Calculated properties

- SrAuGe3 [I4mm]: DFT (PBEsol) (remark: doubtful) unit cell dimension c 10.20 Å
- C11b HfPd₂: DFT (r2SCAN) bulk modulus B 174 GPa
- CoCuBi [F4̄3m]: hybrid DFT (HSE06) calculated band-gap energy 0.00 eV
- HfSnS2Se2 [P2/m]: rev-vdW-DF2 electronic DOS in a window of about ±0.2 eV centered on the Fermi energy 0.207 states/eV per atom, Voigt–Reuss–Hill shear modulus 18.05 GPa, Young's modulus (Voigt–Reuss–Hill average) 45.98 GPa, Voigt-Reuss-Hill Poisson ratio ν_VRH 0.274
- ordered Zr₀.₅Ti₀.₅O₂ [R3̄m]: DFT (LDA) enthalpy of formation -3.52 eV/atom; vs measured: ZrTiO4 (alloy, Pbcn): formation enthalpy = -2024 kJ/mol (298.15 K, oxide-melt solution calorimetry)
- Al5PtNi2 [I4/mmm]: HSEsol atomic volume 13.0 Å^3/atom
- Tl₂HgSnS₄ [C2], lattice parameters set to Cs₂HgSnS₄ values: DFT (LDA) (remark: doubtful) conduction-band effective mass 0.56 m_0
- CaSiS3 [Pm-3m]: GAM electronic DOS in a window of about ±0.2 eV centered on the Fermi energy 0.395 states/eV per atom, Voigt–Reuss–Hill shear modulus 37.86 GPa, Young's modulus (Voigt–Reuss–Hill average) 96.38 GPa, C11 114.1 GPa, C12 49.07 GPa, C44 41.89 GPa
- Ba₃Sc₂Cr₂As₂O₅ [I4/mmm], (100) in-plane biaxial strain of -3%: DFT (PBEsol) electronic DOS in a window of about ±0.4 eV centered on the Fermi energy 0.280 states/eV per atom, largest local spin magnetic moment μ_spin 2.568 μ_B, strain energy per atom 14.10 meV per atom, average of the two in-plane principal stresses (tension taken as positive) -4.511 GPa
- NiGaGe₂O₆ [R3]: DFT (r2SCAN) theoretical density 6.072 g/cm^3, average nearest-neighbor distance 1.915 Å, a 5.025 Å, unit cell dimension c 13.87 Å, mean Ge-site bond distance (CN = 6) 2.019 Å
- RuCu [Pm3̄m]: optB88-vdW atomic volume 12.9 Å^3/atom
- LaNiO₆Br [P312], ferromagnetic alignment: DFT (r2SCAN) atomic volume 12.7 Å^3/atom
- CaRuC [P4/nmm]: PET-OMat-S (machine-learned potential) bulk modulus B 55 GPa
- KNaZn3O4 [Cm], +0.75% biaxial strain in the (001) plane: DFT (r2SCAN) conduction-band effective mass 0.29 m_0
- C₄H₆N₄O₃S₂ [P1̄], at 2 GPa: HSE06+D3 calculated band-gap energy 4.37 eV
- ordered BaZn₃.₅Cd₀.₅ [P4̄m2], [110] axis strained uniaxially by +2%: DFT (PBEsol) atomic volume 21.9 Å^3/atom
- NbRu₄Al₃ [Cmmm]: TPSS electronic DOS in a window of about ±0.2 eV centered on the Fermi energy 0.454 states/eV per atom
- WReSeS₃, 2D form, uniaxial strain εxx = -2%, x ∥ shortest lattice vector: TASK (remark: doubtful) work function Φ 4.14 eV
- Mg4Pt2PdCu [R-3m]: DFT (r2SCAN) electronic DOS in a window of about ±0.2 eV centered on the Fermi energy 0.317 states/eV per atom, Voigt–Reuss–Hill shear modulus 29.03 GPa, Young's modulus (Voigt–Reuss–Hill average) 80.10 GPa, C11 186.3 GPa, C12 83.68 GPa, C13 62.08 GPa
- hafnium trisulfide [P2₁/m], [010] axis strained uniaxially by -0.5%: r2SCAN+D3(BJ) strain energy per atom 0.286 meV per atom, σ (uniaxial, tension positive) -0.819 GPa
- ZnVO₃ [C2/c], spins antiparallel between neighbouring (001) planes: DFT (r2SCAN) largest local spin magnetic moment μ_spin 1.196 μ_B, relative energy vs. FM start 43.23 meV per V atom
- Ag₂CuAl [P4/mmm]: DFT (PBEsol) bulk modulus B 128 GPa
- LiSc2OsO6 [P21/c], +1.5% biaxial strain in the (001) plane: DFT (r2SCAN) largest local spin magnetic moment μ_spin 2.116 μ_B, strain energy per atom 3.534 meV per atom, average of the two in-plane principal stresses (tension taken as positive) 3.620 GPa
- PdAuIn₄ [P4/mmm]: WC (remark: doubtful: it includes the strain energy of another functional's geometry) enthalpy of formation -0.26 eV/atom
- PbCdSe₂ [C2/m]: DFT (r2SCAN) enthalpy of formation -0.65 eV/atom
- Ru₃CoPtNi [P4mm]: DFT (LDA) electronic DOS in a window of about ±0.2 eV centered on the Fermi energy 1.399 states/eV per atom, spin polarisation near the Fermi level -1.89 %, largest local spin magnetic moment μ_spin 0.760 μ_B
- ZnGaSnBi₃ [Imm2]: r2SCAN+D3(BJ) electronic DOS in a window of about ±0.2 eV centered on the Fermi energy 0.099 states/eV per atom
- rhombohedral cadmium metastannate, [112̄0] axis strained uniaxially by -1%: hybrid DFT (HSE06) atomic volume 13.0 Å^3/atom
- BiInSb2Te6 [C2], Imm2 order with 67% unlike pairs: PET-OMAD-S (machine-learned potential) (remark: doubtful) atomic volume 31.0 Å^3/atom
- Ba₃Zr₂O₇ [I4/mmm]: DFT (PBEsol) calculated minimum direct band gap 3.204 eV
- Na₄HF₃ [Pm3̄m]: G0W0+BSE EB of the lowest-lying direct exciton 1.666 eV, lowest optically allowed excitonic transition energy 7.741 eV, RI at 589 nm (incl. excitons) 1.439
- Pb₂Ge₃ [R3m]: PET-OMat-S (machine-learned potential) (remark: without LO-TO splitting) highest-frequency Γ mode without LO–TO splitting 233 cm^-1